Calculated properties

| Crystal | Symmetry | Case | Functional | Volume [Å³/atom] | measured |
|---|---|---|---|---|---|
| Ga2 Li2 Sr1 | I4/mmm | biaxially strained by +2% in the (001) plane | PBEsol | 22.0 | - |
| A7 antimony | - | 6 GPa | PBE+D3 | 27.5 | Sb (R-3m) at ambient pressure: volume = 29.96 Å³/atom (4 K, diffraction) |